Calculated properties

rock-salt terbium nitride was studied in rev-vdW-DF2, where its a-axis lattice constant equals 4.917 angstrom. In experiments on TbN (Fm-3m), a = 4.933 Å (NaCl type).
thorium(IV) nitride (Th<sub>3</sub>N<sub>4</sub>) (R-3m) was studied in rev-vdW-DF2, where its a-axis lattice constant equals 3.875 angstrom and its cell parameter along the c axis equals 27.196 angstrom. In the lab, Th3N4 (R-3m) shows a = 3.873, c = 27.384 Å (diffraction).
BiVO2(SeO3)2 (P21/c) was studied in AM05, where its a-axis lattice constant equals 6.903 angstrom, its b-axis lattice constant equals 7.147 angstrom, its cell parameter along the c axis equals 27.514 angstrom and its unit-cell angle β equals 90.13 deg.
ammonium dihydrogen arsenate (NH<sub>6</sub>AsO<sub>4</sub>) (I-42d) was studied in r2SCAN+rVV10, where its a-axis lattice constant equals 7.577 angstrom and its cell parameter along the c axis equals 7.606 angstrom. Experiment gives it a = 7.72, c = 7.76 Å (H2_2 (KH2PO4 type)).
barium tetratitanate (BaTi<sub>4</sub>O<sub>9</sub>) (Pmmn) was studied in BLYP, where its a-axis lattice constant equals 3.827 angstrom, its b-axis lattice constant equals 14.847 angstrom and its cell parameter along the c axis equals 6.475 angstrom. As measured, BaTi4O9 (Pmmn) has a = 3.794, b = 14.527, c = 6.293 Å (on the paper's own axes).
Within DFT (LDA), BaYb<sub>2</sub>CuO<sub>5</sub> (Pnma) is found to have an a-axis lattice constant of 11.807 angstrom, a b-axis lattice constant of 5.487 angstrom and a cell parameter along the c axis of 6.971 angstrom. In the lab, BaYb2CuO5 (Pnma) shows a = 12.065, b = 5.615, c = 7.057 Å (diffraction, on the paper's own axes).
zinc-blende ZnSe was studied in B3LYP, where its a-axis lattice constant equals 5.781 angstrom. In the lab, it shows a = 5.67 Å (298 K).
CsCl-type cesium auride (Pm-3m) was studied in MS2, where its a-axis lattice constant equals 4.254 angstrom. Experiment gives it a = 4.262 Å (diffraction).
Within vdW-DF-cx, ytterbium hexaboride (YbB<sub>6</sub>) (Pm-3m) is found to have an a-axis lattice constant of 4.111 angstrom. Experiment gives it a = 4.14 Å (cubic).
copper iron sulfide (CuFeS<sub>2</sub>) (I-42d) was studied in DFT-HSE06, where its a-axis lattice constant equals 5.328 angstrom and its cell parameter along the c axis equals 10.511 angstrom. In the lab, it shows a = 5.25 Å (chalcopyrite, 298 K).
Within revTPSS, diaspore (AlO(OH)) (Pnma) is found to have an a-axis lattice constant of 9.455 angstrom, a b-axis lattice constant of 2.855 angstrom and a cell parameter along the c axis of 4.437 angstrom. As measured, it has a = 9.425 Å (Pbnm b is Pnma a, on the paper's own axes).
bismite (bismuth(III) oxide) was studied in LAK, where its a-axis lattice constant equals 5.956 angstrom, its b-axis lattice constant equals 8.463 angstrom, its cell parameter along the c axis equals 7.665 angstrom and its unit-cell angle β equals 113.33 deg. In the lab, it shows a = 5.849, b = 8.166, c = 7.51 Å (monoclinic alpha, P21/c setting, on the paper's own axes).